Calculations on BiSbSeTe2 in R3m with DFT (LDA) (remark: doubtful: it includes the strain energy of another functional's geometry) yield a heat of formation of -0.20 eV atom⁻¹.
With DFT (LDA), we obtain for a two-dimensional (2D) nanosheet of MoTe4Br in P-1 (2 layers) a conduction band minimum below the vacuum level of 4.09 eV.
With DFT-PBE, we obtain for the (010) surface of TaTi2C3 in Immm (6.6 Å film) a mean nearest-neighbour distance of 2.139 Å, a film thickness measured between the outermost atomic centers of 4.484 Å and a shortest interatomic distance of 2.070 Å.
With DFT-PBEsol, we obtain for FeNiB2 in Pmn21 a cell volume per atom of 7.7 A^3/atom.
With DFT (LDA), we obtain for a two-dimensional (2D) nanosheet of BN in P-6m2 (2 layers) (remark: doubtful) a conduction band minimum below the vacuum level of 1.86 eV. As measured, BN (cubic, F-43m) has an electron affinity of -0.3 eV.
With DFT-PBEsol, we obtain for chalcopyrite GaAgS2 (1 1 0) in I-42d (10.0 Å film) an ionisation energy of 5.98 eV.
With PBE+D3(BJ), we obtain for a neutral C vacancy (site 1 of 3) in Ge2SiC3 in Cm (36-atom cell) a calculated HOMO-LUMO energy gap ΔEHL of 0.000 eV.
Calculations on a two-dimensional (2D) nanosheet of C in R-3m (3 layers) with rev-vdW-DF2 yield a mean nearest-neighbour distance of 1.423 Å, a thickness excluding van der Waals radii of 6.917 Å and a mean spacing of neighbouring layers of 3.458 Å.
With GFN1-xTB (tight binding), we obtain for a two-dimensional (2D) nanosheet of Mo3Se2S4 a mean 2D Young's modulus of 77.77 N/m.
With DFT (LDA), we obtain for Al8AsPSb6 in Amm2 a CBM effective mass of 0.14 m₀.
With DFT-PBE, we obtain for C40 Sn2Hf a density of states within about 0.2 eV of the Fermi energy of 0.399 states/eV per atom.
Calculations on AlGa2In2PAs4 in Cm with vdW-DF yield a directionally averaged hole effective mass (harmonic mean) of 0.317 m₀.
Calculations on Pb4Te2SSe in Pmmm with SevenNet-0 (machine-learned potential) (remark: doubtful: the cell and its end members may not have kept one structure) yield an E_mix (ref. Pb4S3Se and Pb4Te3Se, both Pmmm) of 39.77 meV atom⁻¹.
With DFT-PBEsol, we obtain for the (101) surface of SrCo2As2 in I4/mmm (3.7 Å film) (remark: doubtful) a work function φ of 4.42 eV.
With PET-MAD-S 1.6 (machine-learned potential), we obtain for wurtzite AlSb in P63mc a cell volume per atom of 29.5 A^3/atom. As measured, AlSb (F-43m) has a volume of 28.86 Å³/atom (diffraction).
Calculations on the neutral Mo vacancy in MoWO6 in P4/n (32-atom cell) with DFT (r2SCAN) yield an average outward displacement of the defect's nearest neighbors of 0.030 Å and a displacement d_max of the most displaced host atom of 0.176 Å.
With DFT-PBE, we obtain for ZrHfC2 in P4/mmm a density of states within about 0.2 eV of the Fermi energy of 0.139 states/eV per atom.
With DFT-PBEsol, we obtain for a neutral Pb-on-Cd antisite in Pb3CdSSe3 in R3m (32-atom cell, from the pure elements) an E_form of 0.01 eV.
With DFT (r2SCAN), we obtain for Cs2S3 (1 0 0) in Cmc2_1 (7.6 Å film) an ionisation energy of 4.28 eV.
With DFT (r2SCAN), we obtain for CuZrSiAs (1 0 0) in P4/nmm (7.3 Å film) (remark: doubtful: it includes the strain energy of another functional's geometry) a surface energy σ of 1.72 J/m^2.
With DFT (r2SCAN), we obtain for RbCs3O2 in R-3m a calculated VBM–CBM gap of 1.08 eV.
With SCAN, we obtain for the neutral Se vacancy (site 7 of 7) in Sn4Ge4Se7Te in Pm (32-atom cell) a calculated largest energy gap near the Fermi level of 0.784 eV and a calculated HOMO-LUMO energy gap ΔEHL of 0.784 eV.
With DFT-PBEsol, we obtain for a neutral As-on-P antisite in GaAl2P2As in Imm2 (30-atom cell, from the pure elements) an E_form of 0.28 eV.
With DFT (r2SCAN), we obtain for a neutral Ir antisite on the Co site in Al3NiCoIr in P4mm (24-atom cell) a density of states within about 0.4 eV of the Fermi energy of 0.288 states/eV per atom, a spin polarisation of the electronic states near the Fermi level of 20.89 %, a M_tot per cell of 2.269 μ_B and a highest spin magnetic moment among all atomic sites of 0.855 μ_B.
Calculations on an As substitutional on Te (site 4 of 5) in Mo2W2Te5SSe2 in Cm (1 in 10) with DFT-PBE yield a calculated largest energy gap near the Fermi level of 0.446 eV and a calculated HOMO-LUMO energy gap ΔEHL of 0.000 eV.
Calculations on a La substitutional on Th in C15 Ir2Th (1 in 8) with DFT (r2SCAN) yield a density of states within about 0.4 eV of the Fermi energy of 0.778 states/eV per atom.
With DFT-PBEsol, we obtain for NiRhMo6 in Pm-3 a calculated VBM–CBM gap of 0.00 eV.
With r2SCAN+rVV10, we obtain for a neutral S antisite on the W site in WMoSSe3 in P3m1 (24-atom cell, from the pure elements) (remark: doubtful: it includes the strain energy of another functional's geometry) an E_form of 5.84 eV.
Calculations on the (001) surface of monoclinic HfO2 in P21/c (7.8 Å film) with DFT-PBEsol yield a mean nearest-neighbour distance of 1.994 Å, a film thickness measured between the outermost atomic centers of 7.192 Å and a shortest interatomic distance of 1.973 Å.
With GFN1-xTB (tight binding), we obtain for the neutral Si vacancy (site 2 of 4) in Si4CGe3 in R3m (32-atom cell) a density of states within about 0.4 eV of the Fermi energy of 0.388 states/eV per atom.
Calculations on Sn substituting for In in LaCu2InO4 in P-1 (1 in 4) with DFT (r2SCAN) yield an energy of substitution of 1.17 eV.
With vdW-DF, we obtain for a (110) film of NiAl (about 8 Å thick, with Fe for the outermost Al) a density of states within about 0.2 eV of the Fermi energy of 0.890 states/eV per atom, a spin polarisation of the electronic states near the Fermi level of -46.28 % and a highest spin magnetic moment among all atomic sites of 2.977 μ_B.